Simulation summary

SnSSe, free-standing 2D crystal by GGA-PBEsol (remark: without LO-TO splitting) -> maximum zone-center phonon frequency (no LO-TO splitting) 339 cm^-1
tetragonal TaWSi2 in P4/mmm by MACE-MPA-0 (machine-learned potential) -> formation energy from the elements 0.28 eV atom⁻¹
monoclinic PbSbS2Br in C2/m, +2% uniaxial strain along [100] by r2SCAN+rVV10 -> calculated Eg 1.50 eV
rhombohedral SnCd4SeTe4 in R3m by PET-OMAD-S (machine-learned potential) -> mean atomic volume 26.7 Å³ per atom
wurtzite mercuric selenide by GGA-PBE -> elastic stiffness coefficient c44 11.29 GPa, Poisson's ratio (Hill) 0.356, speed of sound (longitudinal, polycrystalline) 2.829 km/s, polycrystalline shear wave velocity 1.337 km/s, ΘD (elastic) 142.8 K [experiment: HgSe (F-43m): Poisson's ratio = 0.361 (isotropic average of measured elastic constants), Debye temperature = 151 K]
monoclinic aluminium niobate, -0.5% uniaxial strain along [100] by GGA-PBE -> mean atomic volume 12.0 Å³ per atom
D1a WNi4 by r2SCAN meta-GGA (remark: doubtful: it includes the strain energy of another functional's geometry) -> formation energy from the elements -0.06 eV atom⁻¹
hexagonal LiRu3Si2 in P6/mmm by GGA-PBEsol -> formation energy from the elements -0.06 eV atom⁻¹
orthorhombic Sr3P4 in Fdd2 by PBE+D3(BJ) (remark: doubtful: it includes the strain energy of another functional's geometry) -> formation energy from the elements -1.01 eV atom⁻¹
orthorhombic Lu4Fe13C4 in Cmmm by GGA-PBE -> mean atomic volume 13.0 Å³ per atom
monoclinic In3GaAs2Sb2 in Cm, +2.4% biaxial strain in the (010) plane by GGA-PBEsol -> mean atomic volume 30.8 Å³ per atom
MnFe2Pd3 in Pmmm, on the lattice of MnFe2Ni3 by r2SCAN meta-GGA -> calculated Eg 0.00 eV
orthorhombic GeSiO4 in Cmmm, -1% biaxial strain in the (001) plane by PET-OMat-S (machine-learned potential) (remark: without LO-TO splitting) -> maximum zone-center phonon frequency (no LO-TO splitting) 857 cm^-1
orthorhombic lead metastannate in Amm2, +2.25% biaxial strain in the (010) plane by HSE06 hybrid DFT -> calculated minimum vertical band gap 2.898 eV [experiment: unstrained PbSnO3 (Fd-3m): band gap = 2.8 eV (powder, UV-vis diffuse reflectance)]
tetragonal V2Se5 in I4/mmm by GGA-PBEsol -> density of states within about 0.2 eV of the Fermi energy 0.743 states/eV per atom
InAlAsP in R3m by SevenNet-l3i5 (machine-learned potential) -> minimum optical phonon frequency ω_min at the Γ point (imaginary modes negative) 77.68 cm^-1
AgCu2Sn in P4/mmm by GGA-PBE -> minimum optical phonon frequency ω_min at the Γ point (imaginary modes negative) 41.65 cm^-1
orthorhombic KBiSn2O6 in Amm2, +1% uniaxial strain along [010] by DFT-LDA -> harmonic mean of the directional hole effective masses 1.614 m₀
orthorhombic Co3Ag in Pmmm by GGA-PBEsol -> density of states within about 0.2 eV of the Fermi energy 1.120 states/eV per atom, ⟨vF⟩ 2.696 10⁵ m/s, spin polarization ratio near the Fermi energy -72.36 %, largest single-site spin moment (m_max) 1.680 Bohr magnetons
Ga4Se3S, free-standing 2D crystal, -0.5% biaxial strain in its plane by GGA-PBEsol -> electron affinity (EA) 3.74 eV
monoclinic Mn3Al2O6 in Cm by r2SCAN meta-GGA -> magnetic moment 0.00 μB per atom
cubic FeIr3 in Pm-3m by revPBE (remark: not the ground state) -> magnetic moment 0.82 μB per atom
wurtzite beryllium sulphide in P63mc, at 20 GPa by GGA-PBE -> a 3.257 angstrom, c lattice constant 5.389 angstrom, theoretical density 2.755 g cm⁻³, average nearest-neighbor distance 2.002 angstrom, min. S–1NN distance 2.002 angstrom, maximum first-shell bond length around sulfur 2.009 angstrom [experiment: BeS (cubic, F-43m) at ambient pressure: density = 2.37 g/cm³ (theoretical density)]
Ge6SeTe5 in Cm, +2% biaxial strain in the (001) plane by GW (G₀W₀@PBE) -> calculated Eg 0.44 eV